GGA-PBEsol run on rhombohedral ordered Mg0.5Zn0.5S (R3m, rhombohedral) finished: shear modulus (Hill average) = 24.00 GPa, Young's modulus (Hill average) = 64.34 GPa, elastic constant C11 = 107.1 GPa, elastic constant C12 = 49.49 GPa, elastic constant C13 = 43.35 GPa
PET-MAD-S 1.6 (machine-learned potential) run on rhombohedral ordered Sc0.8Al0.2N (R-3m, rhombohedral), -1.2% biaxial strain in the (0001) plane finished: volume = 10 Å³/atom
SCAN run on orthorhombic strontium carbonate (Pnma, orthorhombic) finished: hole mass (harmonic mean over directions) = 2.597 m_e
DFT-LDA run on orthorhombic Ti2VMoN2 (Imm2, orthorhombic), -1% uniaxial strain along [010] finished: volume = 11 Å³/atom
PBE+D3(BJ) run on Al2BP3 (C2221), C2221 order (remark: doubtful: it includes the strain energy of another functional's geometry) finished: energy relative to the I-4m2 order = -81.40 meV/atom
MACE-MPA-0 (machine-learned potential) run on tetragonal ScSi2TaO8 (I-4, tetragonal) finished: shear modulus (Hill average) = 93.48 GPa, Young's modulus (Hill average) = 244.6 GPa, elastic constant C11 = 424.7 GPa, elastic constant C12 = 171.5 GPa, elastic constant C13 = 128.8 GPa, elastic constant C33 = 268.9 GPa
Stillinger-Weber (force field) run on 2H-zinc sulphide, -2.4% biaxial strain in the (0001) plane finished: volume = 19 Å³/atom [lab value: unstrained ZnS (P63mc): volume 19.81 Å³/atom (diffraction)]
r2SCAN meta-GGA run on cubic zinc metatitanate (Pm-3m, cubic) finished: density = 4.847 g/cm³, mean distance to the nearest neighbour = 2.062 Å, lattice constant a = 3.809 Å, mean distance from the Zn site to its 12 nearest neighbours = 2.693 Å [lab value: ZnTiO3 (R-3): density 5.12 g/cm³ (298 K)]
GGA-PBEsol run on rhombohedral TaNb2N3 (R32, rhombohedral), -3% biaxial strain in the (0001) plane finished: lattice constant a = 4.925 Å, lattice constant c = 8.691 Å, density = 11.15 g/cm³, mean distance to the nearest neighbour = 2.186 Å, shortest distance from Nb to its first shell of neighbours = 2.188 Å, longest distance from Nb to its first shell of neighbours = 2.195 Å
PET-MAD-S 1.6 (machine-learned potential) run on Ba2Zn3As2O2 (I4/mmm), +1.5% biaxial strain in the (100) plane finished: energy relative to the unstrained cell = 3.045 meV/atom, mean in-plane stress, positive in tension = 1.665 GPa
r2SCAN meta-GGA run on Pb3Ge5 (C222) finished: volume = 24 Å³/atom
GGA-PBE run on Sr2CrReO6 (Fm-3m), +1% biaxial strain in the (001) plane (remark: doubtful) finished: density of states within about 0.2 eV of the Fermi level = 0.259 states/eV per atom, spin polarisation near the Fermi level = -99.97 %, largest spin moment on one atom = 2.348 μB, energy relative to the unstrained cell = 2.107 meV/atom, mean in-plane stress, positive in tension = 3.086 GPa
GGA-PBEsol run on CuAu-ordered In0.5Ga0.5Sb (P-4m2, tetragonal), -1.2% uniaxial strain along [100] finished: volume = 31 Å³/atom
DFT-LDA run on CdMnTe2 (P3m1) (remark: not the ground state) finished: formation energy = -0.1 eV/atom
SCAN run on rhombohedral In4GaAl2P7 (R3m, rhombohedral), at 2 GPa finished: electron effective mass = 0.16 m_e
rev-vdW-DF2 run on AlB2N3 (P3m1), at 2 GPa finished: lattice constant a = 2.639 Å, lattice constant c = 16.10 Å, density = 3.099 g/cm³, mean distance to the nearest neighbour = 1.618 Å, shortest distance from N to its first shell of neighbours = 1.524 Å, longest distance from N to its first shell of neighbours = 1.856 Å